r2SCAN gives Ba2InSbP [P21/m, no. 11] (0.5 GPa) an a-axis length of 8.177 Å, a unit-cell parameter b of 4.592 Å, a length of lattice vector c of 10.17 Å, a density of 5.032 g cm⁻³, an average nearest-neighbor distance ⟨d_NN⟩ of 2.853 Å and a shortest P–X distance (X in the first shell) of 2.508 Å. r2SCAN predicts that Zn2SSe [R3m, no. 160] (3 GPa) has an a-axis length of 3.856 Å, a length of lattice vector c of 18.92 Å, a density of 4.944 g cm⁻³, an average nearest-neighbor distance ⟨d_NN⟩ of 2.332 Å, a shortest Zn–X distance (X in the first shell) of 2.300 Å and a distance from zinc to the furthest atom in its first coordination sphere of 2.422 Å. PBEsol predicts that MoMn3Pd12 [P4/mmm, no. 123] (1.5 GPa) has an a-axis length of 3.855 Å, a length of lattice vector c of 15.42 Å, a density of 11.15 g cm⁻³, an average nearest-neighbor distance ⟨d_NN⟩ of 2.702 Å, a shortest Mo–X distance (X in the first shell) of 2.705 Å and a distance from molybdenum to the furthest atom in its first coordination sphere of 2.726 Å. r2SCAN predicts that TlKIn2O2 [Cm, no. 8] (6 GPa) has an a-axis length of 11.23 Å, a unit-cell parameter b of 3.300 Å, a length of lattice vector c of 6.325 Å, a density of 7.266 g cm⁻³, an average nearest-neighbor distance ⟨d_NN⟩ of 2.337 Å and a shortest Tl–X distance (X in the first shell) of 2.707 Å. r2SCAN gives Ti4NbW3Cu4 [P-1] (at 10 GPa) an a-axis length of 6.222 Å, a unit-cell parameter b of 6.226 Å, a length of lattice vector c of 9.250 Å, a density of 10.73 g cm⁻³, an average nearest-neighbor distance ⟨d_NN⟩ of 2.597 Å and a shortest Nb–X distance (X in the first shell) of 2.686 Å. r2SCAN gives YGe3 [Cmcm, no. 63] (8 GPa) an a-axis length of 3.895 Å, a unit-cell parameter b of 20.47 Å, a length of lattice vector c of 3.814 Å, a density of 6.700 g cm⁻³, an average nearest-neighbor distance ⟨d_NN⟩ of 2.551 Å and a shortest Y–X distance (X in the first shell) of 2.874 Å. r2SCAN gives HfNb3O8 [R-3m, no. 166] (+1% (0001) biaxial strain) an a-axis length of 3.622 Å, a length of lattice vector c of 33.00 Å, a density of 7.777 g cm⁻³, an average nearest-neighbor distance ⟨d_NN⟩ of 2.117 Å, a shortest Hf–X distance (X in the first shell) of 2.155 Å and a distance from hafnium to the furthest atom in its first coordination sphere of 2.208 Å. r²SCAN+rVV10 predicts that WTa3Se8 [P-6m2, no. 187] has an a-axis length of 3.419 Å, a length of lattice vector c of 26.12 Å, a density of 8.534 g cm⁻³ and an average nearest-neighbor distance ⟨d_NN⟩ of 2.581 Å. In the lab, W0.25Ta0.75Se2 (alloy, CdCl2 type, R-3m) shows a density of 8.79 g/cm³ (powder, X-ray density). r2SCAN gives V2MoO8 [Cmm2, no. 35] (+2% (010) biaxial strain) an a-axis length of 3.728 Å, a unit-cell parameter b of 19.00 Å, a length of lattice vector c of 4.154 Å, a density of 3.678 g cm⁻³, an average nearest-neighbor distance ⟨d_NN⟩ of 1.735 Å and a shortest V–X distance (X in the first shell) of 1.596 Å. As measured, V2MoO8 (Cmm2) has a = 3.62, b = 19.4, c = 4.13 Å (diffraction, on the paper's own axes). PBEsol gives Co3PdTe8 [C2/m, no. 12] an a-axis length of 10.54 Å, a unit-cell parameter b of 7.629 Å, a length of lattice vector c of 8.443 Å, a density of 8.130 g cm⁻³, an average nearest-neighbor distance ⟨d_NN⟩ of 2.536 Å and an angle between the a and c axes of the conventional cell of 128.3 °. r2SCAN gives Cu3AgNb4O12 [P1, no. 1] (2.5 GPa) an a-axis length of 5.199 Å, a unit-cell parameter b of 5.596 Å, a length of lattice vector c of 7.717 Å, a density of 6.396 g cm⁻³, an average nearest-neighbor distance ⟨d_NN⟩ of 1.935 Å and a shortest O–X distance (X in the first shell) of 1.869 Å. HSE06 gives LaAlSiO [P63mc, no. 186] an a-axis length of 4.115 Å, a length of lattice vector c of 10.71 Å, a density of 4.438 g cm⁻³, an average nearest-neighbor distance ⟨d_NN⟩ of 2.150 Å, a shortest Al–X distance (X in the first shell) of 1.820 Å and a distance from aluminum to the furthest atom in its first coordination sphere of 1.820 Å. r²SCAN+rVV10 gives InBi2Se4 [R-3m, no. 166] an a-axis length of 4.148 Å, a length of lattice vector c of 38.99 Å, a density of 7.275 g cm⁻³ and an average nearest-neighbor distance ⟨d_NN⟩ of 2.869 Å. r2SCAN gives Pt2AuCu2Pd3 [C2/m] an a-axis length of 7.752 Å, a unit-cell parameter b of 7.799 Å, a length of lattice vector c of 5.442 Å, a density of 14.65 g cm⁻³, an average nearest-neighbor distance ⟨d_NN⟩ of 2.721 Å and an angle between the a and c axes of the conventional cell of 134.6 °. PBE gives Ba2SmMnS5 [Cmc21, no. 36] an a-axis length of 4.160 Å, a unit-cell parameter b of 18.09 Å and a length of lattice vector c of 12.99 Å. r2SCAN predicts that Ir3CuAl6 [P3m1] (-2% biaxial strain in the (0001) plane) has an a-axis length of 4.080 Å, a length of lattice vector c of 10.40 Å, a density of 8.884 g cm⁻³, an average nearest-neighbor distance ⟨d_NN⟩ of 2.484 Å, a shortest Al–X distance (X in the first shell) of 2.418 Å and a distance from aluminum to the furthest atom in its first coordination sphere of 3.106 Å. PBEsol predicts that HfZrMn4 [F-43m, no. 216] (noncollinear tetrahedral spin configuration) has an a-axis length of 6.887 Å, a density of 9.954 g cm⁻³ and an average nearest-neighbor distance ⟨d_NN⟩ of 2.573 Å. HSE06 gives NaBaVF6 [P312, no. 149] (-0.5% (0001) biaxial strain) an a-axis length of 5.610 Å, a length of lattice vector c of 5.452 Å, a density of 3.635 g cm⁻³, an average nearest-neighbor distance ⟨d_NN⟩ of 2.059 Å, a shortest F–X distance (X in the first shell) of 1.949 Å and a distance from fluorine to the furthest atom in its first coordination sphere of 1.949 Å. r2SCAN gives Si4CSn3 [Pmm2, no. 25] (+1% (001) biaxial strain) an a-axis length of 3.972 Å, a unit-cell parameter b of 8.070 Å, a length of lattice vector c of 5.542 Å, a density of 4.491 g cm⁻³, an average nearest-neighbor distance ⟨d_NN⟩ of 2.266 Å and a shortest Si–X distance (X in the first shell) of 1.923 Å. r2SCAN gives Nb5B6 [Cmmm, no. 65] (uniaxial strain ε = +0.5% along [010]) an a-axis length of 3.152 Å, a unit-cell parameter b of 22.91 Å, a length of lattice vector c of 3.299 Å, a density of 7.381 g cm⁻³, an average nearest-neighbor distance ⟨d_NN⟩ of 2.100 Å and a shortest B–X distance (X in the first shell) of 1.815 Å. HSE06 predicts that Rb2MgIBr3 [Immm, no. 71] (4.5 GPa) has an a-axis length of 5.055 Å, a unit-cell parameter b of 5.397 Å, a length of lattice vector c of 16.35 Å, a density of 4.183 g cm⁻³, an average nearest-neighbor distance ⟨d_NN⟩ of 2.760 Å and a shortest I–X distance (X in the first shell) of 2.699 Å. r2SCAN predicts that La5Cd2Sn [I4/mcm, no. 140] (-3.6% (001) biaxial strain) has an a-axis length of 8.502 Å, a length of lattice vector c of 14.21 Å, a density of 6.711 g cm⁻³, an average nearest-neighbor distance ⟨d_NN⟩ of 3.277 Å, a distance from lanthanum to the furthest atom in its first coordination sphere of 3.554 Å and a lattice strain Δd/d_0 of the (001) planes of 6.608 %. r2SCAN predicts that B2 PdCu has an a-axis length of 2.984 Å, a density of 10.62 g cm⁻³ and an average nearest-neighbor distance ⟨d_NN⟩ of 2.584 Å. Experiment gives it a = 2.99 Å (CsCl type). r2SCAN predicts that Ti6CSe2 [C2/m, no. 12] has an a-axis length of 10.21 Å, a unit-cell parameter b of 3.304 Å, a length of lattice vector c of 7.937 Å, a density of 5.670 g cm⁻³, an average nearest-neighbor distance ⟨d_NN⟩ of 2.323 Å and an angle between the a and c axes of the conventional cell of 90.53 °.